Computed values

Ir3Pt [#123] was studied in DFT-r2SCAN, where its electrical resistivity at 300 K equals 8 micro-ohm cm.
Within LC-ωPBE, AuSbSe2 [#166] is found to have a V/N of 28 Å³/atom.
Within DFT-r2SCAN, Mg2SnPbS2Se2 [#8] (+1% uniaxial strain along [001]) is found to have a frequency of the lowest Γ-point optical mode (negative values denote imaginary frequencies) of 38.97 cm-1, an average ε∞ of 8.938 and a directionally averaged long-wavelength refractive index of 2.990.
Within MACE-MPA-0 (machine-learned potential), PdNi5 [#65] is found to have a formation energy from the elements of 0.0 eV atom⁻¹.
ordered Cd0.25Zn0.75Se [#115] was studied in HSE12+SOC, where its calculated lowest direct band-gap energy E_dir equals 2.196 eV. In experiments on Cd0.25Zn0.75Se (alloy, F-43m), the band gap is 2.46 eV (film, 15 K, photoluminescence).
Within MVS, Mg2ScAl [P4/mmm] is found to have a density of states N(E) averaged over approximately EF ± 0.2 eV of 0.476 states/eV per atom and a Fermi velocity averaged over the Fermi surface of 5.934 10⁵ m/s.
Within PBEsol+D3(BJ), Ca4TeSIBr [#10] (remark: doubtful: it includes the strain energy of another functional's geometry) is found to have a mixing enthalpy with respect to P2/m Ca4TeSI2 and P2/m Ca4TeSBr2 of 24.90 meV atom⁻¹.
Ga4BAs5 [#119] (-1% uniaxial strain along [100]) was studied in DFT-PBEsol, where its frequency of the lowest Γ-point optical mode (negative values denote imaginary frequencies) equals 58.52 cm-1.
calcium hafnium oxide [#74] was studied in DFT-r2SCAN, where its V/N equals 13 Å³/atom.
HfPd6Zn [#123] (+1.5% biaxial strain in the (001) plane) was studied in DFT-PBEsol, where its V/N equals 15 Å³/atom.
Within HSE06+D3, AgNCO [#11] (-4.5% uniaxial strain along [100]) (remark: without LO-TO splitting) is found to have a highest Γ-point phonon frequency of 2309 cm-1. As measured, unstrained AgNCO (P21/m) has a highest zone-centre phonon of 2152 cm⁻¹ (powder, FT-IR absorption).
Within DFT-PBEsol, TiZr2N [#71] is found to have a polycrystalline transverse sound velocity of 3.383 km s⁻¹ and a Debye temperature from elastic constants of 442.0 K.
Within r²SCAN+rVV10, SrNiRuGe2 [#119] (+3% biaxial strain in the (001) plane) is found to have a calculated band gap of 0.0 eV.
Within DFT-r2SCAN, YAgSSe [#35] is found to have a formation energy from the elements of -1.5 eV atom⁻¹.
Ca3MgO4 [#65] was studied in DD-RSH-CAM, where its calculated lowest direct band-gap energy E_dir equals 7.360 eV.
Within DFT (LDA), Sn5Ge3Si2 [Cm] (remark: doubtful: the gap is so narrow that the bands may be inverted) is found to have a mh* (harmonic average over directions) of 0.042 m_e.
rock-salt zirconium(III) nitride (+0.8% biaxial strain in the (110) plane) was studied in DFT-PBEsol, where its EPC constant λ equals 0.705 and its mean free path of electrons at 300 K equals 5.825 nm. In experiments on unstrained ZrN (Fm-3m), the electron–phonon coupling constant is 0.67.
Within mBEEF, Pb2Sb2O4IBr [Pm] is found to have a mh* (harmonic average over directions) of 1.252 m_e.
Within HISS, BaLaNi2Bi2 [#164] is found to have a bulk modulus of 64 GPa.
Within PET-OMat-S (machine-learned potential), Ge5S2Se2Te [R3m] is found to have a G_VRH of 19.68 GPa, a Hill Young's modulus EH of 49.57 GPa, an elastic stiffness coefficient c11 of 79.73 GPa, an elastic stiffness coefficient c12 of 24.56 GPa, an elastic stiffness coefficient c13 of 25.40 GPa and an elastic stiffness coefficient c33 of 32.11 GPa.
HgPb2ICl3 [#8] was studied in DFT-r2SCAN, where its formation energy from the elements equals -1.0 eV atom⁻¹.
ordered MgSn0.5Ge0.5O3 [#146] was studied in SevenNet-l3i5 (machine-learned potential), where its formation energy from the elements equals -2.1 eV atom⁻¹.
ordered Ba0.25Sr0.25Ca0.5O [#65] was studied in MACE-MPA-0 (machine-learned potential), where its formation energy from the elements equals -2.8 eV atom⁻¹.
Within DFT-PBEsol, Ge4SnSSe4 [R3m] (+1.5% uniaxial strain along [1-100]) (remark: without LO-TO splitting) is found to have a highest Γ-point phonon frequency of 229 cm-1.
CsLiMnTe2 [#119] (+0.8% biaxial strain in the (001) plane) was studied in DFT-HSE06 (remark: not the ground state), where its εzz (z normal to the (001) plane) equals -0.614 %.
Within PET-OMat-S (machine-learned potential), CdGa2Se3Te [#1] is found to have a G_VRH of 17.62 GPa, a Hill Young's modulus EH of 44.27 GPa, a Voigt-Reuss-Hill Poisson ratio ν_VRH of 0.257, a speed of sound (longitudinal, polycrystalline) of 3.255 km s⁻¹, a polycrystalline transverse sound velocity of 1.863 km s⁻¹ and a Debye temperature from elastic constants of 201.0 K.
Within HISS+SOC, SrCaS6 [P-4] is found to have a calculated lowest direct band-gap energy E_dir of 3.164 eV.
Within DFT-r2SCAN, Ti4NbVSi4 [P4/m] is found to have a crystal density of 4.987 g/cm^3, an average nearest-neighbor distance of 2.481 angstrom, an a of 6.580 angstrom, a cell length c of 3.442 angstrom, an avg. distance from Nb to its 4 NNs of 2.627 angstrom and an avg. distance from V to its 4 NNs of 2.556 angstrom.
Within PBEsol+D3(BJ), AsS2 [C2/m] is found to have a V/N of 19 Å³/atom.
Within r²SCAN+rVV10, LiAuMoSe4 [#82] is found to have a V/N of 26 Å³/atom.
Ca2MoO5 [#5] (at 9 GPa) was studied in HSEsol, where its calculated lowest direct band-gap energy E_dir equals 4.692 eV.
Within DFT-HSE06, Nb3Au [#223] (+1% biaxial strain in the (110) plane, other dimensions held) is found to have a density of states N(E) averaged over approximately EF ± 0.2 eV of 1.274 states/eV per atom, an energy relative to the unstrained structure of 4.468 meV atom⁻¹ and a mean biaxial stress (tension positive) of 4.086 GPa.